First-principles data

Within DFT (r2SCAN), CdAl4O7 (C2/c) is found to have an average volume per atom of 12.2 Å³/atom.
InAlCl4 (P212121) was studied in DFT (r2SCAN), where its average volume per atom equals 30.7 Å³/atom. Experiment gives InAlCl4 (Pnma) a volume of 29.78 Å³/atom (298 K, diffraction).
Within DFT (r2SCAN), Zr2GaSi3 (Amm2) is found to have an average volume per atom of 17.0 Å³/atom.
Within DFT (r2SCAN), Mg13Cd4Al12 (I-43m) is found to have an average volume per atom of 19.9 Å³/atom.
Ga2BaTe4 (P4/nbm, no. 125) was studied in r2SCAN+rVV10, where its average volume per atom equals 34.7 Å³/atom.
Within DFT (r2SCAN), ordered Ge0.125Si0.875C (R3m, no. 160) is found to have an average volume per atom of 10.6 Å³/atom.
Within DFT (r2SCAN), WZnO4 (P2/c, no. 13) is found to have an average volume per atom of 11.0 Å³/atom. As measured, it has a volume of 11.07 Å³/atom (293 K, diffraction).
SnIn2AcBa4O10 (P4/mmm, no. 123) was studied in DFT-PBEsol, where its average volume per atom equals 16.8 Å³/atom.
weberite-type La3TaO7 (Cmcm) was studied in DFT (r2SCAN), where its average volume per atom equals 15.0 Å³/atom.
ordered Cd0.5Zn0.5BeTe2 (I-4, no. 82) was studied in r2SCAN+rVV10, where its average volume per atom equals 26.4 Å³/atom.
HfAlLaCaO6 (Pc, no. 7) was studied in DFT (r2SCAN), where its average volume per atom equals 11.9 Å³/atom.
K4F3 (R-3m) was studied in DFT (r2SCAN), where its average volume per atom equals 24.2 Å³/atom.
NbAgO3 (P4mm, no. 99) was studied in r2SCAN+rVV10, where its average volume per atom equals 12.4 Å³/atom. Experimentally, NbAgO3 (Pbcm) has a volume of 12.15 Å³/atom (292 K, diffraction).
MgZr6O12 (R-3) was studied in DFT (r2SCAN), where its average volume per atom equals 11.7 Å³/atom.
La4NaKGe2Te3 (P3m1, no. 156) was studied in DFT (r2SCAN), where its average volume per atom equals 34.2 Å³/atom.
Within DFT (r2SCAN), Rh2In2Sn (P21/m) is found to have an average volume per atom of 19.2 Å³/atom.